Simulation summary

[r2SCAN] monoclinic GaInO3: formation energy = -1.97 eV/atom
[SCAN] Y3NbO7 in Cmcm (remark: doubtful: it includes the strain energy of another functional's geometry): formation energy = -3.68 eV/atom
[r2SCAN] CN2NbTa2 in #38: formation energy = -1.06 eV/atom
[r2SCAN] Sn2GeSe6, sheet: formation energy = -0.30 eV/atom
[PBEsol] Cl3CsSr in #63: formation energy = -2.36 eV/atom
[rVV10] MoSeTe in #31: formation energy = -0.33 eV/atom
[rev-vdW-DF2] ordered PdTe0.5Se1.5 in #4: formation energy = -0.25 eV/atom
[BLYP] zircon-type LuO4V (remark: doubtful: it includes the strain energy of another functional's geometry): formation energy = -3.20 eV/atom
[r2SCAN] LaLuY2N3F3 in Pm (remark: doubtful: it includes the strain energy of another functional's geometry): formation energy = -2.80 eV/atom
[PBEsol] Mo3WTe8, sheet: formation energy = -0.17 eV/atom
[PBEsol] ordered FeSe0.5Te0.5 in #59: formation energy = -0.06 eV/atom
[PET-OMat-S (machine-learned potential)] α-SiZr: formation energy = -0.94 eV/atom [measured: formation enthalpy = -0.759 eV/atom (B27 orthorhombic)]
[PBEsol] M'-YTaO4 in P2/c (remark: doubtful: it includes the strain energy of another functional's geometry): formation energy = -3.37 eV/atom [measured: formation enthalpy = -2067 kJ/mol (M' monoclinic, powder, 298 K, oxide melt solution calorimetry with literature oxide enthalpies)]
[PBE+D3(BJ)] BiSbSeTe2, 2D slab (remark: doubtful: it includes the strain energy of another functional's geometry): formation energy = -0.16 eV/atom
[PBE] C3GeSi3Sn in #156: formation energy = 0.39 eV/atom
[WC] rock-salt CTa (remark: doubtful: it includes the strain energy of another functional's geometry): formation energy = -0.67 eV/atom [measured: formation enthalpy = -35 kcal/mol (298 K)]